{"formula": "LiTlO2", "sg": "I41/amd", "xc": "r²SCAN", "volume [Å³ per atom]": 11.9}
{"formula": "monoclinic LiSrGaN2", "sg": "C2/m", "xc": "the RPA on formation and cohesion (on r²SCAN's orbitals)", "RPA atomization energy per atom [eV/atom]": 3.77, "formation energy from exact exchange plus RPA correlation (EXX+RPA) [eV/atom]": -0.73}
{"formula": "Pd4Se", "sg": "P-421c", "xc": "r²SCAN", "E_form [eV/atom]": -0.17}
{"formula": "Pd2Au3", "sg": "Cmcm", "xc": "the RPA on formation and cohesion (on r²SCAN's orbitals)", "RPA atomization energy per atom [eV/atom]": 3.49, "formation energy from exact exchange plus RPA correlation (EXX+RPA) [eV/atom]": -0.09}
{"formula": "PtThSe2", "sg": "P3m1", "xc": "HSE", "calculated smallest valence-to-conduction band separation at the same k-point [eV]": 0.20, "calculated band gap in the presence of spin-orbit coupling [eV]": 0.18}
{"formula": "hexagonal YTh2B6C3", "sg": "P6/mmm", "case": "(10-11) slab", "xc": "r²SCAN", "WF [eV]": 3.18}
{"formula": "rhombohedral Mn3Ge2", "sg": "R-3m", "case": "(01-12) slab", "xc": "r²SCAN", "E_surf [J/m2]": 1.17}
{"formula": "X2-Y2SiO5", "sg": "C2/c", "xc": "r²SCAN", "total magnetic moment per atom [μ_B/atom]": 0.00}
{"formula": "hexagonal AuGaO2", "sg": "P63/mmc", "xc": "r²SCAN", "volume [Å³ per atom]": 12.0}
{"formula": "tetragonal SrMo2O4", "sg": "I41/amd", "case": "u: 4.2, double counting: following, bands: r2scan, kelvin: 600", "xc": "r²SCAN+DMFT at 600 K with U = 4.2 eV, paramagnetic", "Eg (DMFT, paramagnetic) [eV]": 1.85, "largest long-lived local moment along one axis in paramagnetic DMFT [Bohr magnetons]": 2.76, "highest DMFT-calculated instantaneous local moment along the quantization axis [Bohr magnetons]": 2.92}
{"formula": "cubic magnesium chromite (MgCr2O4)", "sg": "Fd-3m", "case": "(100) slab", "xc": "r²SCAN", "E_surf [J/m2]": 1.61}
{"formula": "Y3ZnIn2", "sg": "P4/mmm", "xc": "r²SCAN", "shear modulus [GPa]": 36, "Young's modulus of elasticity [GPa]": 92}
{"formula": "cubic barium polonide (BaPo)", "sg": "Fm-3m", "xc": "AFQMC on cohesion (against r²SCAN)", "auxiliary-field quantum Monte Carlo correction to the cohesive energy [eV/atom]": 0.06}
{"formula": "monoclinic FeCoSi2", "sg": "P21", "xc": "r²SCAN", "maximum atomic magnetic moment μ_max [Bohr magnetons]": 0.74, "Js [T]": 0.28, "absolute spin polarisation at the Fermi level [%]": 43, "lowest energy among non-FM spin configurations, referenced to FM [meV per magnetic atom]": 24}
{"formula": "monoclinic Na2CuF4", "sg": "P21/c", "xc": "r²SCAN+U", "bulk modulus K [GPa]": 56, "expt.": "bulk modulus 46.1 GPa (neutron powder diffraction to 5 GPa)"}
{"formula": "rhombohedral indium fluoride (InF3)", "sg": "R-3c", "xc": "r²SCAN", "shear modulus [GPa]": 22, "Young's modulus of elasticity [GPa]": 49}
{"formula": "orthorhombic TiFe14Al", "sg": "Cmmm", "xc": "r²SCAN", "total magnetic moment per atom [μ_B/atom]": 2.12}
{"formula": "trigonal germanium ditelluride (GeTe2)", "sg": "P-3m1", "xc": "rev-vdW-DF2", "E_form [eV/atom]": 0.01}
{"formula": "orthorhombic CsYBeTe3", "sg": "Cmcm", "xc": "diffusion Monte Carlo on cohesion (with LDA's fixed nodes, against r²SCAN+rVV10)", "DMC correction to the cohesive energy [eV/atom]": -0.12}
{"formula": "tetragonal Ga2SiTe", "sg": "I-42d", "xc": "derived from AFQMC on cohesion (with the RPA's size correction)", "electron correlation contribution to the cohesive energy [eV/atom]": 1.53}
{"formula": "Ba3Gd2O7", "sg": "I4/mmm", "xc": "r²SCAN", "bulk modulus K [GPa]": 95}
{"formula": "FeSb2O6", "sg": "P42/mnm", "case": "(110) surface", "xc": "r²SCAN", "WF [eV]": 5.71}
{"formula": "orthorhombic hafnium titanate (HfTiO4)", "sg": "Cmmm", "xc": "r²SCAN", "calculated energy gap [eV]": 2.54, "expt.": "HfTiO4 (orthorhombic, Pbcn): optical gap 3.42 eV (film, annealed, indirect allowed transition, XPS Hf:Ti 0.38:0.62, optical absorption)"}
{"formula": "pyrochlore Mn2In2O7", "xc": "r²SCAN+U", "maximum atomic magnetic moment μ_max [Bohr magnetons]": 2.68, "Js [T]": 0.607, "lowest energy among non-FM spin configurations, referenced to FM [meV per magnetic atom]": 13}
{"formula": "tetragonal Pb9TiO11", "sg": "P4", "xc": "r²SCAN+rVV10", "bulk modulus K [GPa]": 34}
{"formula": "monoclinic CsLi2(OH)3", "sg": "P21/m", "xc": "r²SCAN", "mass density [g/cm³]": 3.22, "energy relative to competing phases [meV per atom]": -21, "energy of cohesion [eV/atom]": 3.74}
{"formula": "rhombohedral Sc5Zr3N8", "sg": "R-3m", "xc": "r²SCAN", "shear modulus [GPa]": 173, "Young's modulus of elasticity [GPa]": 416}
{"formula": "hexagonal Sr3AlN3", "sg": "P63/m", "xc": "r²SCAN", "bulk modulus K [GPa]": 63}
{"formula": "CaPdSn2", "sg": "Cmcm", "xc": "r²SCAN", "mass density [g/cm³]": 6.86, "energy relative to competing phases [meV per atom]": -10, "energy of cohesion [eV/atom]": 3.86, "electronic density of states at the Fermi level N(EF) [per eV per atom]": 0.31}
{"formula": "Th2S3-type titanium(III) oxide", "sg": "Pnma", "xc": "an optimally tuned hybrid", "calculated energy gap [eV]": 0.39, "expt.": "Ti2O3 (corundum, R-3c): band gap 0.2 eV (optical conductivity)"}
{"formula": "2H delafossite YCuO2", "xc": "r²SCAN+U+rVV10", "shear modulus [GPa]": 35, "Young's modulus of elasticity [GPa]": 96}
{"formula": "(ClOF2)(AsF6)", "sg": "Pna21", "xc": "r²SCAN+rVV10", "E_form [eV/atom]": -1.58}